Formula, Symmetry, Functional, Result, measured
B2F7Rb, "P-1, triclinic", "r2SCAN, of the electrons alone, at long wavelengths", refractive index anisotropy (Δn) 0.016; index of refraction 1.358, -
BaHgO2, "Pnnm, orthorhombic", "r2SCAN, of the electrons alone", refractive index anisotropy (Δn) 0.178; index of refraction 1.992, -
Li3AuSe2, R-3c, "r2SCAN, of the electrons alone, at long wavelengths", refractive index anisotropy (Δn) 0.577; index of refraction 2.430, -
Ba(N3)Cl, P21/m, "HSE06, of the electrons alone, at long wavelengths", refractive index anisotropy (Δn) 0.324; index of refraction 1.730, -
corundum-type Ga2O3, -, "r2SCAN, of the electrons alone", refractive index anisotropy (Δn) 0.030; index of refraction 1.997, "Ga2O3 (R-3c): refractive index = 2.01 (film, 269 nm, at 633 nm, spectroscopic ellipsometry)"
AlNaSiTe4, "I222, orthorhombic", "r2SCAN, of the electrons alone, at long wavelengths", refractive index anisotropy (Δn) 0.459; index of refraction 2.563, -
CsP2PtTl, "Cmcm, orthorhombic", "r2SCAN, of the electrons alone, at long wavelengths", refractive index anisotropy (Δn) 0.902; index of refraction 3.574, -
ZnC4O4, I-4, "r2SCAN, of the electrons alone, at long wavelengths", refractive index anisotropy (Δn) 0.538; index of refraction 1.873, -
ordered Na0.25Li0.75I, "P3m1, trigonal", "r2SCAN, of the electrons alone, at long wavelengths", refractive index anisotropy (Δn) 0.006; index of refraction 1.752, -
orthorhombic SiP2, Pnma, "r2SCAN, of the electrons alone, at long wavelengths", refractive index anisotropy (Δn) 0.558; index of refraction 2.922, -
BaBeF4, "I41/amd, tetragonal", "r2SCAN, of the electrons alone, at long wavelengths", refractive index anisotropy (Δn) 0.030; index of refraction 1.430, "BaBeF4 (phase not stated): refractive index = 1.461 (at 589 nm, greatest principal value)"
ClO4Ta, "P21, monoclinic", "r2SCAN, of the electrons alone, at long wavelengths", refractive index anisotropy (Δn) 0.346; index of refraction 2.063, -
BeCO3, "R-3c, rhombohedral", "HSE06, of the electrons alone, at long wavelengths", refractive index anisotropy (Δn) 0.201; index of refraction 1.778, -
AuLiS, "Cmme, orthorhombic", "r2SCAN, of the electrons alone, at long wavelengths", refractive index anisotropy (Δn) 0.453, -
rhombohedral Bi2Se3, -, "r2SCAN, of the electrons alone", refractive index anisotropy (Δn) 0.950; index of refraction 3.907, -
Rb2Sb2Si, "Ibam, orthorhombic", "r2SCAN, of the electrons alone, at long wavelengths", refractive index anisotropy (Δn) 0.743; index of refraction 2.568, -
elpasolite AlF6K2Li, -, "r2SCAN, of the electrons alone, at long wavelengths", refractive index anisotropy (Δn) 0.000; index of refraction 1.429, "AlF6K2Li (phase not stated): refractive index = 1.391 (at 589 nm, middle principal value)"
AlF3, "Fd-3m, cubic", "r2SCAN, of the electrons alone, at long wavelengths", refractive index anisotropy (Δn) 0.000; index of refraction 1.300, AlF3 (triclinic): refractive index = 1.38 (at 589 nm)
PbS3, "P-421m, tetragonal", "r2SCAN, of the electrons alone, at long wavelengths", refractive index anisotropy (Δn) 0.187; index of refraction 3.290, -
C2N4Zr, "C2/m, monoclinic", "r2SCAN, of the electrons alone, at long wavelengths", refractive index anisotropy (Δn) 1.124; index of refraction 2.258, -
Li5I2Br3, I4/mmm, "r2SCAN, of the electrons alone", refractive index anisotropy (Δn) 0.021; index of refraction 1.860, -
S2Sn, "Fd-3m, cubic", "r2SCAN, of the electrons alone, at long wavelengths", refractive index anisotropy (Δn) 0.000; index of refraction 2.541, "S2Sn (CdI2 type, P-3m1): size of the birefringence = 0.69 (single crystal, at 690 nm); S2Sn (P-3m1): refractive index = 2.16 (at 589 nm, least principal value)"
ClPbSTl, "Cmcm, orthorhombic", "r2SCAN, of the electrons alone", refractive index anisotropy (Δn) 0.335; index of refraction 2.891, -
K2PdAs2, Cmcm, "r2SCAN, of the electrons alone, at long wavelengths", refractive index anisotropy (Δn) 0.614; index of refraction 2.744, -
CsF3Pb, "R3c, rhombohedral", "r2SCAN, of the electrons alone, at long wavelengths", refractive index anisotropy (Δn) 0.005; index of refraction 1.683, "CsF3Pb (Pm-3m): refractive index = 1.599 (powder, at 589 nm, grain immersion)"
CuSe2TeThTl, "Cmcm, orthorhombic", "r2SCAN, of the electrons alone, at long wavelengths", refractive index anisotropy (Δn) 0.312; index of refraction 2.820, -
Na3O4V, "Pmn21, orthorhombic", "r2SCAN, of the electrons alone, at long wavelengths", refractive index anisotropy (Δn) 0.020; index of refraction 1.601, -
defect chalcopyrite CdGa2Se4, "I-4, tetragonal", "r2SCAN, of the electrons alone, at long wavelengths", refractive index anisotropy (Δn) 0.007; index of refraction 2.576, -
BaPdS2, "Cmcm, orthorhombic", "r2SCAN, of the electrons alone, at long wavelengths", refractive index anisotropy (Δn) 0.684; index of refraction 2.654, -
ISbSe, "P3m1, trigonal", "r2SCAN, of the electrons alone, at long wavelengths", refractive index anisotropy (Δn) 0.978; index of refraction 3.356, -
Cs3Ge3SbCl12, R3m, "r2SCAN, of the electrons alone, at long wavelengths", refractive index anisotropy (Δn) 0.078; index of refraction 1.970, -
ordered PbBr0.5Cl1.5, "Pn-3m, cubic", "r2SCAN, of the electrons alone", refractive index anisotropy (Δn) 0.000; index of refraction 2.123, -